Simulation summary

Crystal  Space group  Case  Method  Result  experimental value
ScTiMo2C4  P-3m1  -  anisotropic Eliashberg theory in PBEsol  superconducting transition temperature from anisotropic Eliashberg theory 21.9 K  -
Cu₄Na₃Se₄  #10  -  r2SCAN+rVV10  smallest principal plasma frequency 0.40 eV; largest plasma energy ħω_p along any direction 3.89 eV; RMS Fermi velocity vF,rms 3.72 10⁵ m/s; electron mean free path–resistivity product λρ_0 39.3 10⁻¹⁶ Ω m²; ρ × λ (best axis) 13.7 10⁻¹⁶ Ω m²; resistivity × electron MFP, worst axis 670.2 10⁻¹⁶ Ω m²  -
Sn₂BiTe₂  #139  -  r2SCAN meta-GGA  −ε1/ε2 at 350 nm 2.11; power reflection coefficient at 350 nm 79 %; luminous transmittance in daylight (10 nm film) 14 %; ΔR between polarizations at 350 nm 4 points  -
CdLa₂S₄  #122  -  r2SCAN+rVV10  calculated lowest direct bandgap 2.27 eV  CdLa2S4 (Th3P4 type, I-43d): band gap = 2.6 eV
WZn₃N₄  #31  temperature: 300  Boltzmann equation in PET-MAD, on a structure that the potential relaxed and DFT didn't  MLIP-BTE ⟨κ_lat⟩ at room temperature 45.20 W m⁻¹ K⁻¹; lattice thermal conductivity (LTC) along the highest-LTC direction, MLFF-based BTE, 300 K 46.55 W m⁻¹ K⁻¹; smallest principal value of the MLIP-based BTE lattice thermal conductivity tensor at room temperature 42.82 W m⁻¹ K⁻¹; max/min LTC anisotropy at room temperature (MLIP-BTE) 1.09; average isotopically pure lattice thermal conductivity at room temperature (BTE, machine-learning potential) 52.45 W m⁻¹ K⁻¹; mean relative phonon linewidth at room temperature (BTE, machine-learning potential) 0.6 %  -
Th2ZrN3Br3  Pmmn  -  r2SCAN+rVV10  E_form -2.1 eV/atom  -
Sn₂CsI₄Br  #140  -  r2SCAN+rVV10  magnetic moment per atom 0.0 μ_B/atom  -
CaNa₂SbH  #123  -  r2SCAN+rVV10  electron band mass 0.46 m_0  -
ScPa3N6  R-3  -  r2SCAN meta-GGA  ε∞ 9.03; minimum optical vibrational frequency 71 1/cm; highest optical phonon frequency for q → 0 including the nonanalytic term 670 1/cm; maximum refractive index n over all polarization directions 3.05; largest principal value of Z*(Sc) 5.00 e  -
MgRbBO₃  #198  -  a calculation of effective masses (r2SCAN on HSE06's structure, without spin-orbit coupling)  mean hole effective mass mh* 6.19 m_0; electron effective mass for density of states calculations 0.51 m_0; lightest principal electron mass 0.52 m_0; maximum directional electron effective mass 0.52 m_0; vertical energy gap from the conduction band edge to the next band up 1.85 eV; valence-band DOS effective mass 19.61 m_0  -
ZrBe2H2  P-3m1  -  r2SCAN meta-GGA  average volume per atom 8 Å3/atom  -
half-Heusler CoHfSb  -  -  PET-OMAD  isochore slope dP/dT at room temperature computed with a machine-learned force field 3.52 MPa/K  -
Al₅Mo  #167  -  r2SCAN meta-GGA  calculated Eg 0.0 eV  -
TlNO₃  #160  -  HSE06 hybrid DFT  calculated Eg 4.5 eV  -
CsBr2Cl  Pnma  -  an independent-particle absorption spectrum (r2SCAN+rVV10, shifted to HSE06's gap)  optical anisotropy Δn (589 nm) 0.726; refractive index at a wavelength of 589 nm 2.07; calculated optical absorption edge minus bandgap 0.06 eV  -
α-ZrI₂  -  -  r2SCAN+rVV10  splitting between the top two valence bands at the VBM 0.44 eV; mean effective mass m* of the heavier charge carrier 1.07 m_0; electron–hole directional contrast 12.6  -
PtNiBa₂O₆  #164  -  r2SCAN+rVV10  calculated Eg 1.2 eV  -
BiBaO₂Cl  #63  -  at 0 K, the Pockels tensor  largest linear electro-optic coefficient at constant strain 0.00 pm/V; largest clamped electro-optic figure of merit n³r/ε with ε along the field 0.00 pm/V; maximum clamped electro-optic figure of merit n³r 0.0 pm/V  -
K2PdH3  Cmcm  -  r2SCAN+rVV10  transport spin polarisation Pt (negative for minority spin) 0.0 %; RMS Fermi velocity vF,rms 5.86 10⁵ m/s; smallest principal plasma frequency 0.69 eV; electron mean free path–resistivity product λρ_0 46.7 10⁻¹⁶ Ω m²; ρ × λ (best axis) 26.0 10⁻¹⁶ Ω m²; resistivity × electron MFP, worst axis 326.1 10⁻¹⁶ Ω m²  -
Ba7Ir12B12  R-3m  -  r2SCAN meta-GGA  flat-surface solar absorptance 59 %; −ε1/ε2 at 800 nm 0.00; power reflection coefficient at 800 nm 41 %; luminous transmittance in daylight (10 nm film) 31 %; ΔR between polarizations at 800 nm 1 points; ratio of the second-largest to the largest principal plasma energy 0.96  -
NbBO4  I41/a  temperature: 300, grain: 20  Boltzmann equation in r2SCAN  average lattice thermal conductivity at room temperature from the Boltzmann transport equation with r2SCAN 19.63 W m⁻¹ K⁻¹; lowest directional κL at room temperature (r2SCAN, phonon BTE) 10.50 W m⁻¹ K⁻¹; lattice thermal conductivity anisotropy ratio κ_max/κ_min at room temperature (BTE, r2SCAN) 2.30; r2SCAN BTE mode-averaged phonon linewidth normalized by frequency at room temperature 0.8 %; r2SCAN BTE coherent share of κ_lat at room temperature 3 %; r2SCAN lattice thermal conductivity at room temperature for a grain size of 20 nm 7.9 W m⁻¹ K⁻¹  -
SbTeI  #12  -  G0W0@r2SCAN  minimum over k of Ec(k) − Ev(k) in r2SCAN-based G0W0 1.86 eV; G₀W₀/r²SCAN gap difference Eg(direct) − Eg(fundamental) 0.47 eV  -
CsGeBr₃  #99  -  r2SCAN+rVV10  magnetic moment per atom 0.0 μ_B/atom  -
Al₄Au₄Na  #97  -  r2SCAN meta-GGA  crystal density 8.29 g cm⁻³; E_coh 3.72 eV/atom; D(EF) 0.193 per eV per atom  -
MgB2O4  C2/c  gap: HSE06, wavelength: 157, thickness: 500  an independent-particle absorption spectrum (r2SCAN, shifted to HSE06's gap)  calculated optical absorption edge minus bandgap 0.31 eV; refractive index at a wavelength of 157 nm 1.85; optical anisotropy Δn (157 nm) 0.036  MgB2O4 (phase not stated): refractive index = 1.66 (at 589 nm, greatest principal value)
Bi₂Rh₂Sr  #139  -  r2SCAN meta-GGA  crystal density 9.40 g cm⁻³; E_coh 3.87 eV/atom; D(EF) 0.635 per eV per atom  -
Hg₂SO₃F₂  #11  -  r2SCAN+D4  magnetic moment per atom 0.0 μ_B/atom  -
Lu2Hf2TaAg3  P4/mmm  wavelength: 633, thickness: 10  r2SCAN meta-GGA  chroma √(a*² + b*²) 11; flat-surface solar absorptance 37 %; luminous transmittance in daylight (10 nm film) 39 %; spectral width of the hyperbolic region 0.00 eV; ΔR between polarizations at 633 nm 12 points  -
TlRb₃Cl₄  #166  -  r2SCAN+rVV10  crystal density 4.34 g cm⁻³; E_coh 3.27 eV/atom  -
LuSr₂RbSi₂O₈  #147  -  a learned potential, quasi-harmonic to first order, on a structure that the potential relaxed and DFT didn't  αL (directional avg., 300 K, ML potential) 8.7 ppm/°C; mean αL (ML potential, 300–1000 K) 9.8 ppm/°C; MLIP-predicted mode-averaged Gruneisen parameter at room temperature 1.18; thermal pressure coefficient at room temperature from a machine-learning potential 2.56 MPa/K; αa(300 K) from a machine-learned interatomic potential 6.2 ppm/°C; αb (300 K, MLIP) 6.2 ppm/°C  -
BeP₂O₆  #41  -  r2SCAN+rVV10  average volume per atom 15 Å3/atom  BeP2O6 (P21/c): volume = 11.51 Å³/atom (diffraction)
Cs₂AsP₂  #69  -  r2SCAN meta-GGA  highest hole effective mass in any crystal direction 1.804 m_0; splitting between the top two valence bands at the VBM 1.02 eV; Nv*K* (electrons) 1.2  -